- LaNbO3(TeO3) (space group P-1): DFT-HSE06 theoretical least direct gap 4.98 eV, theoretical band gap with spin-orbit coupling 4.91 eV, density 5.79 g/cm³, energy above competing phases -8 meV/atom
- ZnI (zinc iodide) (space group P6_3/mmc): HSE06+D3 theoretical least direct gap 2.79 eV, density 5.17 g/cm³, energy above competing phases 137 meV/atom
- SbN (space group Pnma): r2SCAN+D4 theoretical least direct gap 1.27 eV
- InB3O6 (space group R-3): DFT-HSE06 theoretical least direct gap 5.95 eV
- Hg2WO4 (space group P21/c): DFT-HSE06 theoretical least direct gap 3.46 eV, theoretical band gap with spin-orbit coupling 3.34 eV, density 8.72 g/cm³, energy above competing phases 6 meV/atom
- La3BeTiTe3S4 (space group P6_3): DFT-HSE06 theoretical least direct gap 1.44 eV, theoretical band gap with spin-orbit coupling 1.39 eV
- MgSiAs2 (space group C222): DFT-HSE06 theoretical least direct gap 1.58 eV; vs observed: MgSiAs2 (I-42d): optical gap = 1.83 eV (at an unstated temperature)
- corundum-type Mg4Ta2O9: DFT-HSE06 theoretical least direct gap 5.97 eV, theoretical band gap with spin-orbit coupling 5.91 eV
- TiNbO3N (space group P2_1/c): DFT-r2SCAN theoretical least direct gap 2.23 eV
- intermetallic Cs8HgTl4In6 (space group R3c): DFT-HSE06 theoretical least direct gap 0.42 eV, theoretical band gap with spin-orbit coupling 0.38 eV
- Cu3Mo3AsS3 (space group R-3): DFT-HSE06 theoretical least direct gap 1.62 eV
- ZnNiPt2O6 (space group Cmmm): r2SCAN+U theoretical least direct gap 1.57 eV
- CsHgScSeS2 (space group Cmcm): HSEsol theoretical least direct gap 2.53 eV, theoretical band gap with spin-orbit coupling 2.50 eV, density 5.31 g/cm³, energy above competing phases 94 meV/atom
- Sr8BiSb3Se2 (space group C2): DFT-HSE06 theoretical least direct gap 1.64 eV
- BeO (beryllium oxide) (space group Pnma): DFT-HSE06 theoretical least direct gap 9.09 eV; vs observed: BeO (wurtzite, P63mc): band gap = 10.6 eV
- ZnBeO2 (space group P41212): DFT-HSE06 theoretical least direct gap 4.62 eV
- LiAg3Ti2Se6 (lithium silver titanium selenide) (space group P31m): DFT-HSE06 theoretical least direct gap 1.15 eV
- ordered Sn0.5Ge0.5Te (space group Cm): r2SCANh theoretical least direct gap 0.95 eV, density 6.06 g/cm³, energy above competing phases 33 meV/atom
- Bi3NbO7 (bismuth niobium oxide) (space group P-1): DFT-HSE06 theoretical least direct gap 3.86 eV, theoretical band gap with spin-orbit coupling 3.29 eV, density 8.40 g/cm³, energy above competing phases 1 meV/atom
- AgGaGe2P4 (space group I-42m): DFT-HSE06 theoretical least direct gap 0.59 eV
- Ag3Sn2Si3P6 (space group I-43m): r2SCANh theoretical least direct gap 0.71 eV, density 4.90 g/cm³, energy above competing phases -45 meV/atom
- Ca2In2O5 (calcium indium oxide) (space group Cmcm): DFT-HSE06 theoretical least direct gap 3.92 eV, density 5.52 g/cm³, energy above competing phases 27 meV/atom
- RaSr2PbTe4 (radium strontium lead telluride) (space group Pmmm): DFT-r2SCAN theoretical least direct gap 2.00 eV
- ZnCoRhO4 (zinc cobalt rhodium oxide) (space group Imma): DFT-HSE06 theoretical least direct gap 2.55 eV